First-principles data

At the SCAN+rVV10 level, CSi5 in #156 (pressurized to 6 GPa) shows a volume per atom of 16 Å3/atom.
At the GAM level, Hf5Se in #12 shows a volume per atom of 21 Å3/atom.
At the DFT-LDA level, WC-type MoP shows a volume per atom of 14 Å3/atom. As measured, it has a volume of 14.35 Å³/atom (diffraction).
According to GGA-PBEsol, SrAg2AlGe in Imm2 has a volume per atom of 21 Å3/atom.